Simulation summary

Task: estimate the PW91 result for trigonal PtSeTe [P3m1, No. 156].
Answer: volume 23 Å³ per atom

Q: What does MS2 give for trigonal Ge5Si [P3m1, No. 156]?
A: The volume is 22 Å³ per atom.

Q: What does SevenNet-0 (machine-learned potential) give for Na2AgCuO4 [Amm2] (+0.5% biaxial strain in the (100) plane)?
A: The volume is 15 Å³ per atom.

Q: What does GGA-PBEsol give for orthorhombic WNb2Cr3N6 [Cmmm, No. 65]?
A: The volume is 10 Å³ per atom.

Task: estimate the GGA-PBE result for tetragonal Hf4Co4Ge7 [I4/mmm, No. 139] (-1% biaxial strain in the (001) plane).
Answer: volume 15 Å³ per atom

Task: estimate the PET-MAD-S 1.6 (machine-learned potential) result for rhombohedral Cd5Se2Te3 [R-3m, No. 166].
Answer: volume 26 Å³ per atom

Task: estimate the GGA-PBE result for trigonal LuYLa2O6 [P3m1, No. 156] (-2.25% biaxial strain in the (0001) plane).
Answer: volume 15 Å³ per atom

Q: What does PET-MAD-S 1.6 (machine-learned potential) give for Zn5HgS3Te3 [P3m1]?
A: The volume is 25 Å³ per atom.

Q: What does GGA-PBE give for Sr2Co2O5 [P4/mmm] (no spin)?
A: The volume is 12 Å³ per atom.
When Sr2Co2O5 (Ima2) is measured, the volume is 13.36 Å³/atom (diffraction).

Task: estimate the PBE+D3 result for Li3Zn [Fm-3m].
Answer: volume 16 Å³ per atom

Task: estimate the PET-OMat-S (machine-learned potential) result for monoclinic Pt2Pd2GeSi3 [Pm, No. 6].
Answer: volume 16 Å³ per atom

Task: estimate the GGA-PBE result for Al3InSb4 [P-43m].
Answer: volume 32 Å³ per atom

Q: What does GGA-PBE give for rhombohedral Zn4Mg3S2Se5 [R3m, No. 160]?
A: The volume is 24 Å³ per atom.

Q: What does GGA-PBE give for eta-Mn3Mo3C?
A: The volume is 12 Å³ per atom.

Task: estimate the GGA-PBE result for hexagonal CdAlMg14 [P-6m2, No. 187].
Answer: volume 22 Å³ per atom

Task: estimate the SevenNet-0 (machine-learned potential) result for orthorhombic SiGe [Imm2, No. 44].
Answer: volume 22 Å³ per atom